DFT results

Task: estimate the PBEsol result for BeHgPb2S4 (P-42m).
Answer: volume 25.7 Å³/atom

Q: What does SG4 give for Y2BiPS2 (P-4m2)?
A: The volume is 21.3 Å³/atom.

Task: estimate the SevenNet-l3i5 (machine-learned potential) result for LaY3Ag4O4 (I4mm).
Answer: volume 20.1 Å³/atom

Task: estimate the r2SCAN result for CrP4 (C2/c).
Answer: volume 14.9 Å³/atom

Task: estimate the PET-OMat-S (machine-learned potential) result for CuHgCo2S4 (P2/m).
Answer: volume 17.4 Å³/atom

Q: What does HSE06 give for SrMg5Se2S4 (C2)?
A: The volume is 20.1 Å³/atom.

Experimentally, CaMoO4 (I41/a) has a volume of 12.99 Å³/atom (298 K, diffraction).
Task: estimate the r2SCAN result for powellite (CaMoO4).
Answer: volume 13.0 Å³/atom

Task: estimate the PET-OMat-S (machine-learned potential) result for Ru5Pt3Al8 (Pm-3m).
Answer: volume 13.7 Å³/atom